Computed values

Formula & Space group & Case & Method & Remark & Result & expt. \\
\hline
TaNb(110) slab & Pm-3m, no. 221 & d_slab = 13.9 Å & LDA & doubtful: it includes the strain energy of another functional's geometry & surface energy 2.52 J/m² & - \\
cubic caesium lead chloride & - & - & GGA-PBEsol & - & volume 35.4 Å³ per atom & volume = 35.22 Å³/atom (diffraction) \\
TaWS2Se2 & P3m1, no. 156 & - & LDA & - & density of states within about 0.4 eV of the Fermi level 0.361 states/eV per atom & - \\
Ga5AlN6(10-10) slab & P31m, no. 157 & d_slab = 9.6 Å & PBE0@PBE & - & calculated band gap 3.87 eV & - \\